DFT results

We ran CHGNet 0.3.0 (machine-learned potential) on TiMn₄Al (F4̄3m, No. 216) (-3% biaxial strain in the (111) plane) and found that its ΔE vs. the undeformed cell is 19.20 meV atom⁻¹ and its mean in-plane stress (negative in compression) is -8.346 GPa.

When Mg2Ni3As (R-3m) is calculated with PET-OMat-S (machine-learned potential) (remark: without LO-TO splitting), the highest phonon wavenumber at q = 0 (without LO–TO splitting) is 344 cm^-1.

We ran M06-SX on Sr₂MgH₆ (P3̄m1, No. 164) and found that its effective mass of electrons is 0.40 m0.

We ran PBEsol on Zr3W (Immm) and found that its V/N is 20.3 A^3/atom.

When CFN (I4mm) is calculated with r2SCAN+D3(BJ) (remark: doubtful), the mh* (harmonic average over directions) is 4.006 m0.

When a sheet of Sn2SeTe (-1% biaxial strain in its plane) is calculated with r2SCAN, the E_vac − E_CBM is 3.30 eV.

When CaMgSn₂O₆ (Pmn2₁, No. 31) (on the lattice of CaMgTi2O6) is calculated with PBEsol (remark: doubtful), the mh* (harmonic average over directions) is 2.087 m0.

When GaAl₃P₃Sb (R3m, No. 160) is calculated with HSE06, the V/N is 22.5 A^3/atom.

We ran r2SCAN+rVV10 on SrMnNiGe2 (F222) (F222 order) and found that its theoretical Eg is 0.00 eV.

We ran PET-OMat-S (machine-learned potential) on cubic FeBiO₃ (remark: not the ground state) and found that its V/N is 12.2 A^3/atom. Experiment gives FeBiO3 (R3c) a volume of 12.36 Å³/atom (296 K, diffraction).

When Pb₄ZnS₅ (I4, No. 79) (on the lattice of Pb4CdS5) is calculated with B1WC, the theoretical Eg is 1.90 eV.

When Sr₂NiTeO₆ (Immm, No. 71) (spins 120° spiral) is calculated with PBEsol, the maximum atom-resolved spin moment is 1.414 μB and the energy relative to the FM-initialized state is -137.5 meV per Ni atom.

When foordite SnNb₂O₆ (-3.6% uniaxial strain along [100]) is calculated with r2SCAN, the mh* (harmonic average over directions) is 0.875 m0, the ΔE vs. the undeformed cell is 8.126 meV atom⁻¹ and the uniaxial stress (tension positive) is -5.315 GPa.

When Zr2TiWS8 (P-3m1) is calculated with HSE06+D3(BJ) (remark: doubtful: it includes the strain energy of another functional's geometry), the formation energy per atom is -1.38 eV atom⁻¹.

When Mg₃Cu₂Zn (Cmmm, No. 65) is calculated with PET-OMAD-S (machine-learned potential), the Hill-averaged shear modulus GH is 31.35 GPa, the Young's modulus (Voigt–Reuss–Hill average) is 81.05 GPa, the Voigt-Reuss-Hill Poisson ratio ν_VRH is 0.293, the polycrystalline longitudinal elastic wave velocity vl is 4.774 km/s, the polycrystalline transverse sound velocity is 2.584 km/s and the ΘD (elastic) is 343.3 K.

When CrIrPd6 (P4/mmm) is calculated with PBEsol (remark: doubtful), the polycrystalline transverse sound velocity is 2.536 km/s and the ΘD (elastic) is 348.7 K.

We ran PBEsol on Mo6SnSi (P4/mmm) and found that its K0 is 240 GPa.

When NbTi3Se6Te2 (P3m1) is calculated with r2SCAN+D3(BJ), the density of electronic states g(E) within roughly 0.4 eV on either side of the Fermi level is 0.508 states/eV per atom.

We ran MACE-MPA-0 (machine-learned potential) on CdSiN2 (R-3m) (on the lattice of CdCN2) and found that its elastic tensor component C11 is 201.8 GPa, its elastic tensor component C12 is 138.7 GPa, its elastic tensor component C13 is 164.8 GPa, its elastic tensor component C33 is 250.9 GPa and its elastic tensor component C44 is -24.94 GPa.

When CO2 (Pbcn) (at 2 GPa) is calculated with HSE06+D3, the theoretical direct gap Eg,dir is 8.481 eV.

When SrCaGeO₄ (Cmcm, No. 63) is calculated with r2SCAN, the Hill-averaged shear modulus GH is 85.55 GPa, the Young's modulus (Voigt–Reuss–Hill average) is 213.9 GPa, the Voigt-Reuss-Hill Poisson ratio ν_VRH is 0.251, the polycrystalline longitudinal elastic wave velocity vl is 7.127 km/s and the polycrystalline transverse sound velocity is 4.112 km/s.

We ran SevenNet-l3i5 (machine-learned potential) on HfZrTi₂O₈ (Cm, No. 8) (-0.8% biaxial strain in the (001) plane) and found that its ΔE vs. the undeformed cell is 0.954 meV atom⁻¹ and its mean in-plane stress (negative in compression) is -1.456 GPa.

We ran MACE-MPA-0 (machine-learned potential) on PdNi₂B (Cmcm, No. 63) and found that its V/N is 10.6 A^3/atom.

We ran SOGGA11 on LuFe₂O₄ (R3̄m, No. 166) and found that its density of electronic states g(E) within roughly 0.2 eV on either side of the Fermi level is 0.508 states/eV per atom, its DOS spin polarization near EF is -92.18 % and its maximum atom-resolved spin moment is 3.850 μB.

When Bi₂Te₃ (P3̄m1, No. 164) is calculated with rev-vdW-DF2, the V/N is 35.8 A^3/atom. Measurements on Bi2Te3 (R-3m) find a volume of 33.87 Å³/atom (diffraction).

When UBi₂ (Pnma, No. 62) is calculated with PBEsol+SOC, the density of electronic states g(E) within roughly 0.4 eV on either side of the Fermi level is 1.936 states/eV per atom, the maximum atom-resolved spin moment is 1.758 μB and the highest atom-resolved orbital moment mL in absolute value is 2.744 μB. In the lab, UBi2 (P4/nmm) shows an ordered moment of 2.1 μB (for U).

We ran LDA on BaAgSeF (P4/nmm, No. 129) and found that its ΘD (elastic) is 256.1 K.

We ran SevenNet-l3i5 (machine-learned potential) on Pd₂AgCu₂In (P6̄m2, No. 187) and found that its formation energy per atom is -0.14 eV atom⁻¹.

We ran LDA on MoReS₃Se (P3m1, No. 156) (at 6 GPa) and found that its density of electronic states g(E) within roughly 0.2 eV on either side of the Fermi level is 0.558 states/eV per atom and its maximum atom-resolved spin moment is 0.000 μB.

When Ni₂AgCu₆Sn₃ (Imm2, No. 44) (at 20 GPa) is calculated with PBEsol, the V/N is 12.5 A^3/atom.

We ran revPBE0 on MgPb₃S₃Se (R3m, No. 160) and found that its strong-absorption onset (α = 10 μm⁻¹) is 2.991 eV, its reflectance (589 nm) is 31.74 %, its 589 nm refractive index is 3.580, its imaginary part of the refractive index at 589 nm is 0.061, its 193 nm refractive index is 1.214 and its imaginary part of the refractive index at 193 nm is 2.039.

When GeSi₄C (P3m1, No. 156) is calculated with HSE06 (remark: doubtful: it includes the strain energy of another functional's geometry), the formation energy per atom is 0.43 eV atom⁻¹.